crystal	space group	case	theory	remark	result	experimental value
Na2FeO3	Cc	-	r²SCAN+U	-	theoretical direct gap E$_g$^dir 1.32 eV	-
tetragonal CaMgCoH$_5$	P4/nmm, #129	-	HSE06	-	theoretical direct gap E$_g$^dir 1.94 eV	-
Sr2InTaO6	P21/c	-	HSE06	-	theoretical direct gap E$_g$^dir 2.24 eV	band gap 3.84 eV (powder, diffuse reflectance)
AgAlS2	P3m1	-	HSE06	-	theoretical direct gap E$_g$^dir 2.94 eV; theoretical density 4.49 g/cm^3; formation energy with respect to competing phases 75 meV per atom	AgAlS2 (chalcopyrite, I-42d): band gap 3.13 eV, density 3.94 g/cm³
cubic barium yttrium oxide	Fd$\bar{3}$m, #227	-	r2SCAN	-	theoretical direct gap E$_g$^dir 4.28 eV	-
monoclinic Ac$_4$BiO$_4$Br	C2/m, #12	-	r²SCANh	-	theoretical direct gap E$_g$^dir 0.87 eV; theoretical density 8.42 g/cm^3	-
rock-salt barium oxide	-	-	HSE06	-	theoretical direct gap E$_g$^dir 3.30 eV; theoretical density 6.02 g/cm^3; formation energy with respect to competing phases -498 meV per atom	smallest direct gap 3.98 eV (NaCl type, single crystal, 2 K, direct gap at X point), density 5.992 g/cm³ (rock salt, 298 K, X-ray density)
hexagonal RbBaAlF$_6$	P6$_3$mc, #186	-	HSE06	-	theoretical direct gap E$_g$^dir 10.09 eV	-
orthorhombic tin selenide	Cmcm, #63	-	HSEsol	-	theoretical direct gap E$_g$^dir 0.61 eV; theoretical density 6.40 g/cm^3; formation energy with respect to competing phases 18 meV per atom	SnSe (orthorhombic (GeS-type, Pnma)): smallest direct gap 1.07 eV (single crystal, 20 K, photoreflectance); SnSe (orthorhombic distorted rock salt, Pnma): density 6.18 g/cm³ (300 K)
rhombohedral Ho$_5$O$_5$Br$_3$Cl$_2$	R$\bar{3}$m, #166	-	HSE06	4f levels left out	theoretical direct gap E$_g$^dir 5.30 eV	-
Sr2SiO3(CO3)	P21	-	HSE06	-	theoretical direct gap E$_g$^dir 6.86 eV	-
orthorhombic Pb$_2$CdF$_6$	Immm, #71	-	HSE06	-	theoretical direct gap E$_g$^dir 5.48 eV; theoretical density 7.36 g/cm^3; formation energy with respect to competing phases 13 meV per atom	-
CaMn3Ge4O12	Im-3	-	r2SCAN	-	theoretical direct gap E$_g$^dir 0.72 eV	-
hexagonal lithium barium phosphate	P6$_3$, #173	-	HSE06	-	theoretical direct gap E$_g$^dir 6.63 eV	-
triclinic Na$_3$Mn$_2$O$_5$	P$\bar{1}$, #2	-	r²SCAN+U	-	theoretical direct gap E$_g$^dir 1.59 eV	-
cubic NbV$_2$Al	Fm$\bar{3}$m, #225	-	r2SCAN	-	theoretical direct gap E$_g$^dir 0.75 eV	-
cubic Na$_2$Hg$_2$Te$_3$	I2$_1$3, #199	-	HSE06+D3	-	theoretical direct gap E$_g$^dir 1.18 eV; theoretical density 5.89 g/cm^3; formation energy with respect to competing phases 156 meV per atom	-
monoclinic ScSbO$_4$	P2/c, #13	-	PBE	-	theoretical direct gap E$_g$^dir 2.73 eV	-
triclinic Bi$_2$Si$_2$O$_7$	P$\bar{1}$, #2	-	r2SCAN	-	theoretical direct gap E$_g$^dir 4.13 eV	-
orthorhombic ordered In$_{0.75}$Ga$_{0.25}$P	Pmn2$_1$, #31	-	HSE06	-	theoretical direct gap E$_g$^dir 1.66 eV	In0.75Ga0.25P (P63mc): band gap 1.6 eV (nanostructure, 10 K, photoluminescence assigned to band-to-band emission)
monoclinic HgCH$_3$Cl	P2$_1$/m, #11	-	HSE06	-	theoretical direct gap E$_g$^dir 5.61 eV	-
tetragonal sodium gallium hydride	I4$_1$/a, #88	-	HSE06	-	theoretical direct gap E$_g$^dir 5.18 eV	-
cubic TlY$_3$F$_{10}$	Fm$\bar{3}$m, #225	-	r²SCANh	-	theoretical direct gap E$_g$^dir 7.26 eV; bandgap calculated with spin–orbit coupling (SOC) 6.75 eV; theoretical density 5.65 g/cm^3; formation energy with respect to competing phases -14 meV per atom	-
Na2Tl4(CO3)3	Cm	-	HSE06	-	theoretical direct gap E$_g$^dir 4.15 eV	-
rhombohedral Cs$_3$Ag$_3$As$_2$	R$\bar{3}$m, #166	-	HSE06	-	theoretical direct gap E$_g$^dir 2.10 eV	-
antiperovskite Ca3BiN	Pm-3m	-	HSE06	-	theoretical direct gap E$_g$^dir 1.05 eV; theoretical density 4.87 g/cm^3; formation energy with respect to competing phases -135 meV per atom	-
elpasolite Na$_2$LiAlH$_6$	-	-	PBE	-	theoretical direct gap E$_g$^dir 2.90 eV	-
monoclinic Rb$_2$CoI$_4$	P2$_1$/m, #11	-	r2SCAN	-	theoretical direct gap E$_g$^dir 1.89 eV	-
K2Be5H12	P-4	-	HSE06	-	theoretical direct gap E$_g$^dir 5.44 eV	-
K2SnF6	C2/m	no spin	r²SCAN+U	-	theoretical direct gap E$_g$^dir 6.62 eV	-
orthorhombic Lu$_3$SbO$_7$	Cmcm, #63	-	r²SCANh	-	theoretical direct gap E$_g$^dir 4.79 eV; theoretical density 9.12 g/cm^3; formation energy with respect to competing phases -30 meV per atom	-
NaTlF4	I41/amd	-	HSE06	-	theoretical direct gap E$_g$^dir 4.15 eV	-